r²SCAN gives HfNb2CN2 (Immm) a theoretical density of 9.900 g/cm3, an average distance from each atom to its closest neighbor of 2.202 angstrom, a length of lattice vector a of 3.184 angstrom, a lattice parameter b of 4.498 angstrom, a unit cell dimension c of 9.470 angstrom and a mean Nb-site bond distance (CN = 6) of 2.246 angstrom.
r2SCAN+SOC predicts that Ni2PtAg3Bi6 (R-3, #148) ((0001) in-plane biaxial strain of +0.5%) has an electronic density of states near the Fermi level (within about 0.4 eV) of 0.386 states/eV per atom, a total energy per atom referenced to zero strain of 0.408 meV atom⁻¹ and an average in-plane stress (tensile positive) of 0.536 GPa.
LDA predicts that ordered MgSe0.75S0.25 (Pm-3m, #221) has an energy of mixing ΔE_mix (reference states: MgS and MgSe, both in space group Fm-3m) of 17.40 meV atom⁻¹.
r²SCAN gives ordered PbS0.6Se0.4 (R-3m, #166) (under uniaxial strain of -1.5% in the [0001] direction) a length of lattice vector a of 4.304 angstrom, a unit cell dimension c of 51.66 angstrom, a theoretical density of 7.757 g/cm3, an average distance from each atom to its closest neighbor of 3.015 angstrom, a d_min(S–first shell) of 2.992 angstrom and a longest S–neighbour distance in the first coordination sphere of 2.996 angstrom.
PBEsol predicts that ZnGeAs2 (R3m, #160) (remark: metallic, and in good metals electrons carry most of the heat; the lattice part leaves out scattering by electrons, so may be too high) has a lowest zone-centre optic mode frequency (negative when imaginary) of 53.91 cm-1, a lattice thermal conductivity at 300 K, averaged over x, y and z of 12.78 W/(m K), a κL perpendicular to c at 300 K of 13.97 W/(m K), a lattice thermal conductivity κL along c at 300 K of 10.41 W/(m K) and a direction-averaged lattice contribution to the thermal conductivity at 300 K with every element isotopically pure of 13.12 W/(m K). When ZnGeAs2 (I-42d) is measured, the thermal conductivity is 11 W/(m K) (300 K). When ZnGeAs2 (chalcopyrite, I-42d) is measured, the thermal conductivity is 0.114 W/(cm K).
PBEsol gives VAu7 (Fm-3m) an average volume per atom of 16.8 A^3/atom.
r²SCAN predicts that SrSnS3 (R-3c) (remark: without LO-TO splitting) has a highest Γ-point phonon frequency of 349 cm-1.
r²SCAN predicts that In3GaSe6 (R3) has an electronic density of states near the Fermi level (within about 0.2 eV) of 0.124 states/eV per atom.
r2SCAN+D3(BJ)-ATM predicts that Na7SbO6 (R3, #146) has an enthalpy of formation of -1.63 eV/atom.
PET-OMAD-S (machine-learned potential) predicts that CN (Pnnm, #58) ((010) in-plane biaxial strain of +1%) has an average volume per atom of 6.3 A^3/atom.
PBEsol predicts that FeAsTe (P2_1/c, #14) (under uniaxial strain of -3% in the [010] direction) has a lowest zone-centre optic mode frequency (negative when imaginary) of 100.6 cm-1.
r²SCAN predicts that ScAlO3 (R3c) has an average volume per atom of 9.8 A^3/atom. Experimentally, ScAlO3 (Pnma) has a volume of 9.30 Å³/atom (diffraction).
LDA gives Al4AsS3 (I4/mmm) a lowest zone-centre optic mode frequency (negative when imaginary) of 96.87 cm-1.
rSCAN gives L10 NiPt (P4/mmm, #123) a computed Eg of 0.00 eV. Experiment gives Pt0.5Ni0.5 (alloy, disordered fcc, Fm-3m) a band gap of 0 eV (a metal, no gap).
PET-OMAD-S (machine-learned potential) gives CuGeSbTe (R3m) (remark: without LO-TO splitting) a highest Γ-point phonon frequency of 231 cm-1.
PBEsol+DMFT predicts that Ti2FeZn3 (R-3m, #166) has a computed Eg of 0.00 eV.
HSEsol gives Tl2PBi (I-42d, #122) an average volume per atom of 32.1 A^3/atom.
r2SCAN+D3(BJ) gives LuZrTi2P2 (I4mm) (+0.75% biaxial strain in the (001) plane) an electronic density of states near the Fermi level (within about 0.2 eV) of 0.688 states/eV per atom, a total energy per atom referenced to zero strain of 1.727 meV atom⁻¹ and an average in-plane stress (tensile positive) of 2.171 GPa.
r²SCAN gives ZrRh2Cu (P4/mmm, #123) a length of lattice vector a of 4.021 angstrom, a unit cell dimension c of 3.651 angstrom, a theoretical density of 10.14 g/cm3 and an average distance from each atom to its closest neighbor of 2.716 angstrom.
PBEsol gives VNi6Cd (P4/mmm, #123) an enthalpy of formation of -0.12 eV/atom.
MACE-MPA-0 (machine-learned potential) gives ZrCo2As2 (I4/mmm, #139) an enthalpy of formation of -0.46 eV/atom.
RS-DDH gives 4H-SiC (P6_3mc, #186) (shear strain of +1.5% between the [0001] and [1-100] directions) a computed Eg of 3.20 eV. As measured, unstrained SiC (4H, P63mc) has a band gap of 3.23 eV (300 K).
DD-RSH-CAM gives Na2LiAg3C6 (R32, #155) (under uniaxial strain of +2.25% in the [11-20] direction) a computed Eg of 4.36 eV.
rVV10 predicts that PdNO2F6 (Cmmm, #65) (under an applied pressure of 1.5 GPa) has a lowest zone-centre optic mode frequency (negative when imaginary) of -33.03 cm-1.